Relaxed structures from a DFT study of interstitial C in ZnTe (F-43m)

They can include metastable forms and reference structures, such as a clean host or a free molecule. Learned potentials proposed many of the starting structures, and made any amorphous part.

A periodic cell (CTe27Zn27, charge -1, atomic moments summing to 0.5 μB), relaxed in r2SCAN+rVV10 with forces of up to 0.10 eV/Å left:
55
Lattice="9.1221 0 -9.1221 0 9.1221 -9.1221 9.1221 9.1221 0" pbc="T T T"
Te 13.765 13.74 -16.661
Te 16.576 16.61 -16.637
C 9.51 10.7 -16.543
Zn 9.117 12.056 -15.261
Zn 12.141 15.196 -15.17
Zn 15.123 18.203 -15.114
Te 10.613 13.591 -13.753
Te 10.674 7.649 -13.732
Te 7.563 10.609 -13.678
Te 13.731 10.664 -13.612
Te 16.777 13.677 -13.645
Te 13.607 16.69 -13.603
Zn 6.082 6.072 -12.15
Zn 12.127 6.08 -12.185
Zn 9.121 9.138 -12.184
Zn 6.13 12.142 -12.195
Zn 12.14 12.185 -12.152
Zn 9.235 15.173 -12.155
Zn 2.962 9.059 -12.016
Te 7.646 7.561 -10.657
Te 4.67 10.596 -10.714
Te 16.636 10.667 -10.699
Te 7.612 13.664 -10.667
Te 10.687 4.53 -10.603
Te 13.651 7.575 -10.645
Te 10.625 10.636 -10.632
Te 13.625 13.713 -10.643
Te 10.462 16.762 -10.559
Zn 2.978 6.19 -9.164
Zn 3.318 12.287 -9.187
Zn 9.131 6.053 -9.095
Zn 6.125 9.082 -9.123
Zn 12.158 9.133 -9.105
Zn 9.107 12.18 -9.099
Zn 15.161 12.218 -9.147
Zn 8.493 0.442 -8.581
Te 2.298 10.226 -8.11
Te 7.598 4.534 -7.61
Te 4.684 7.472 -7.602
Te 10.636 7.59 -7.587
Te 7.604 10.618 -7.582
Te 13.685 10.631 -7.592
Te 10.654 13.683 -7.604
Zn 3.042 3.043 -6.069
Zn 6.152 6.012 -6.062
Zn 0.033 6.091 -6.074
Zn 3.279 9.073 -6.038
Zn 9.124 9.12 -6.037
Zn 6.125 12.168 -6.042
Te 4.562 4.543 -4.544
Te 7.622 7.552 -4.538
Te 10.672 10.613 -4.528
Zn 0.047 3.023 -3.002
Zn 6.086 9.064 -3.037
Zn 6.083 6.062 -0.051
